{"compound": "scandium aluminate", "space_group": "R3c", "method": "rigid-ion Morse (force field)", "bulk modulus B [GPa]": 212, "experimental value": "ScAlO3 (Pnma): bulk modulus = 218 GPa (isothermal equation of state from diffraction to 5.2 GPa)"}
{"compound": "AlIn2GaP4", "space_group": "Pm", "method": "PET-MAD-S 1.6 (machine-learned potential)", "bulk modulus B [GPa]": 72}
{"compound": "ilmenite-type lithium niobate", "space_group": "R-3", "method": "MACE-MPA-0 (machine-learned potential)", "bulk modulus B [GPa]": 75, "experimental value": "LiNbO3 (R3c): bulk modulus = 112 GPa"}
{"compound": "KIn2Ga", "space_group": "F-43m", "method": "DFT-PBEsol", "bulk modulus B [GPa]": 31}